F8Ge2Sn (space group C2/m) / rVV10 / electron effective mass m*: 1.19 m_e
AgCu2Se4Sn (space group I-42m), neutral Sn(Se) center, 32-atom host supercell, chemical potentials taken from the elemental phases / r2SCAN meta-GGA / energy of formation: 1.1 eV
LaSiZr (space group P4/nmm) / PET-MAD-S 1.6 (machine-learned potential) (remark: without LO-TO splitting) / maximum zone-center phonon frequency (no LO-TO splitting): 242 1/cm
chalcopyrite CdP2Sn (space group I-42d), Ca(Sn) center, 1/10 substitution / r2SCAN meta-GGA / cell parameter a: 5.935 Å / lattice parameter c: 11.74 Å / average bond length at the dopant site (4 nearest neighbors): 2.765 Å / relative variation of the volume per atom: 1.315 %
ordered Na0.5Li0.5BaH3 (space group P4/mmm), Cd(Na) center, 1/4 substitution / r2SCAN meta-GGA / ΔE_sub: 1.7 eV
ordered Hf0.5Zr0.5C (space group P3m1), Ta(Zr) center (site 2 of 3), 1/9 substitution / OFR2 / N(E) within ~0.4 eV of E_F: 0.152 states/eV per atom
(110) Cu2SSe2Sn surface (space group Cmc2_1), film 11.8 angstroms in thickness / HISS / valence band maximum below the vacuum level: 6.0 eV
delafossite CoO2Pd (space group R-3m), Te(Co) center, 1/7 substitution / r2SCAN meta-GGA / cell parameter a: 2.890 Å / lattice parameter c: 18.07 Å / average bond length at the dopant site (6 nearest neighbors): 2.096 Å / relative variation of the volume per atom: 6.475 %
Sb8Se3 (space group C2/m), Br(Se) center (3-fold site), 1/9 substitution / DFT-LDA / N(E) within ~0.4 eV of E_F: 0.264 states/eV per atom
AgSc4Zn (space group P4/mmm), Cd(Zn) center, 1/4 substitution / DFT-LDA (remark: doubtful: it includes the strain energy of another functional's geometry) / ΔE_sub: 0.3 eV
F6SrZr (space group Fm-3m) / r2SCAN meta-GGA / cell parameter a: 8.869 Å / calculated density: 2.788 g/cm³ / mean nearest-neighbour (NN) spacing: 2.068 Å / average nearest-neighbor distance around Sr (CN = 6): 2.417 Å
(110) Gd2Mg3Ni2 surface (space group Cmmm), film 7.6 angstroms in thickness / HISS / N(E) within ~0.2 eV of E_F: 0.467 states/eV per atom / spin polarisation near the Fermi level: 23.41 % / maximum local spin moment: 7.211 μ_B
Ru2Si (space group Pnma), Ag(Si) center, 1/8 substitution / r2SCAN meta-GGA / ΔE_sub: 4.2 eV
hexagonal Gd2O3 (space group P-3m1) / rigid-ion Morse (force field) / volume per atom: 15 Å³/atom [expt.: Gd2O3 (Ia-3): volume = 15.70 Å³/atom (diffraction)]
(110) Ag3La4Pd surface (space group P4/mmm), film 7.9 angstroms in thickness / DFT (PBEsol) / N(E) within ~0.2 eV of E_F: 1.158 states/eV per atom
(001) BMoTa surface (space group Cmcm), film 4.7 angstroms in thickness / r2SCAN+rVV10+SOC / electron work function: 4.1 eV
Ca2Au3Ag (space group Fmmm) / r2SCAN meta-GGA / volume per atom: 23 Å³/atom
(100) AsB5P2Sb2 surface (space group C2), film 3.8 angstroms in thickness / DFT (PBEsol) / surface formation energy: 1.7 J m-2
PtAg3 (space group I4/mmm), Au substituting for Ag (site 1 of 2), 1 in 24 / r2SCAN+D3(BJ)-ATM / N(E) within ~0.4 eV of E_F: 0.268 states/eV per atom
Ag2GaPdY4 (space group R-3m) / r2SCAN+D3(BJ)+SOC / N(E) within ~0.2 eV of E_F: 0.642 states/eV per atom
IrSeSn (space group P2_1/c) / PET-MAD-S 1.6 (machine-learned potential) (remark: without LO-TO splitting) / maximum zone-center phonon frequency (no LO-TO splitting): 251 1/cm
(110) Al3Au4 surface (space group I4/mmm), film 12.2 angstroms in thickness / DFT (PBEsol) / electron work function: 4.7 eV
CdHgTe3Zn (space group P3m1) / Stillinger-Weber (force field) / volume per atom: 32 Å³/atom
La3Pt2 (space group R-3) / r2SCAN meta-GGA / N(E) within ~0.4 eV of E_F: 0.912 states/eV per atom